Crystal; Symmetry; Case; Method; Remark; Result; observed
Ba₂SrAs₂; P-3m1; -; GGA-PBEsol; without LO-TO splitting; highest phonon wavenumber at q = 0 (without LO–TO splitting) 144 1/cm; -
B₂Al₂PSb₂As; C2; -; GGA-PBEsol; -; wavenumber of the lowest-lying optical phonon at the Brillouin zone centre (negative if imaginary) 88.36 1/cm; -
SrAgZn2In; Imm2; -; MACE-MPA-0 (machine-learned potential); -; bulk modulus 42 GPa; -
ScZr2Al; I4/mmm; -; rev-vdW-DF2; -; ΔHf -0.27 eV/atom; -
La2PtAl; Amm2; -; BEEF-vdW; -; cell volume per atom 27.4 A^3/atom; -
Co₅Si; P2/m; -; AM05; -; magnetic moment per atom 1.03 μB per atom; -
Ca4RuIrRh2N4; Fmmm; -; RPA@r2SCAN; -; ΔHf -0.52 eV/atom; -
GdSiO; C2/m; -; SCAN+rVV10; -; magnetic moment per atom 0.00 μB per atom; -
BeHgGe₂As₄; I-42m; -; PET-OMat-S (machine-learned potential); -; cell volume per atom 23.2 A^3/atom; -
MnCoNi4; Pmm2; at 10 GPa; r²SCAN; -; "unit-cell edge length a 2.491 Å; lattice parameter b 3.434 Å; lattice parameter c 7.424 Å; calculated density 9.116 g/cc; average nearest-neighbor distance 2.428 Å; shortest Mn–X distance (X in the first shell) 2.482 Å"; -
HfSi₂O₆; Cm; -; GGA-PBEsol; -; "wavenumber of the lowest-lying optical phonon at the Brillouin zone centre (negative if imaginary) 152.7 1/cm; direction-averaged optical dielectric constant 4.035; long-wavelength index of refraction (isotropic average) 2.009"; -
Si7Ge9; P3m1; +1.6% uniaxial strain along [0001]; r2SCAN+SOC; -; "elastic strain energy 3.262 meV per atom; applied uniaxial stress (σ > 0 for tension) 3.008 GPa"; -
La₂PdCu; P4/mmm; -; HSE; -; cell volume per atom 24.9 A^3/atom; -
Zr₃S₄Se₂; Cm; -; HSE; -; calculated minimum direct energy gap 1.588 eV; -
TaMo₂Si₂C₅; P3m1; -; r²SCAN; -; cell volume per atom 12.1 A^3/atom; -
NaZn₂GaO₄; I-42m; -1% (110) biaxial strain; r²SCAN; -; cell volume per atom 12.1 A^3/atom; -
BaMn2Sn2; I4/mmm; -; PET-OMat-S (machine-learned potential); -; cell volume per atom 26.5 A^3/atom; -
ilmenite-type LiNbO3; R-3; -1% biaxial strain in the (11-20) plane; HSE; -; "calculated minimum direct energy gap 5.560 eV; elastic strain energy 1.142 meV per atom; mean biaxial stress (tension positive) -1.647 GPa"; unstrained LiNbO3 (R3c): smallest direct gap 3.9 eV (single crystal, 298 K, direct transition)
NaGaAsH; P3m1; -; PET-OMAD-S (machine-learned potential); without LO-TO splitting; highest phonon wavenumber at q = 0 (without LO–TO splitting) 1487 1/cm; -
WVMo₂S₈; P-6m2; in the unit cell of WHfMo₂S₈; HSE06+D3(BJ); -; calculated band gap 0.00 eV; -
Sr₃CaAg₈; Cm; -; r²SCAN; -; "calculated density 6.475 g/cc; average nearest-neighbor distance 2.943 Å; unit-cell edge length a 9.504 Å; lattice parameter b 7.623 Å; lattice parameter c 9.484 Å; interaxial angle β in the conventional cell 119.5 degrees"; -
K₃ClI₂; P-3m1; -; TM; -; directionally averaged hole effective mass (harmonic mean) 1.181 m₀; -
MoWO6; P4/n; -; r²SCAN; -; cell volume per atom 13.6 A^3/atom; -
tetrafluoromethane phase II; -; 2 GPa; rVV10; -; cell volume per atom 11.0 A^3/atom; CF4 (C2/c) at ambient pressure: volume 13.32 Å³/atom (diffraction)
TaRhCoMn; I-4m2; -; GGA-PBEsol; -; bulk modulus 223 GPa; -
cadmium germanium nitride; I-42d; +1.6% (001) biaxial strain; PET-OMat-S (machine-learned potential); -; "elastic strain energy 3.504 meV per atom; mean biaxial stress (tension positive) 2.570 GPa"; -
CsRbTe₂; Pmc2₁; +2% (001) biaxial strain; GGA-PBEsol; -; wavenumber of the lowest-lying optical phonon at the Brillouin zone centre (negative if imaginary) 22.07 1/cm; -
VNi₅; P4/mmm; -; r2SCAN+rVV10; -; magnetic moment per atom 0.47 μB per atom; -
ZrHf₂S₂Se₄; P3m1; -; vdW-DF; -; cell volume per atom 26.7 A^3/atom; -
Y₂ZnAl; Amm2; -; HSE; -; wavenumber of the lowest-lying optical phonon at the Brillouin zone centre (negative if imaginary) 117.3 1/cm; -
Mg₂Ge₂PBiAs₂; C2; -; sX-LDA; doubtful: it includes the strain energy of another functional's geometry; mixing enthalpy with respect to C2 Mg₂Ge₂PAs₃ and C2 Mg₂Ge₂PBi₃ 19.15 meV per atom; -
Fe₃PdC; Pm-3m; -; MS-PBEl; -; "density of states N(E) averaged over approximately EF ± 0.2 eV 0.685 states/eV per atom; spin polarization near EF -67.79 %; highest spin magnetic moment among all atomic sites 2.759 μ_B"; -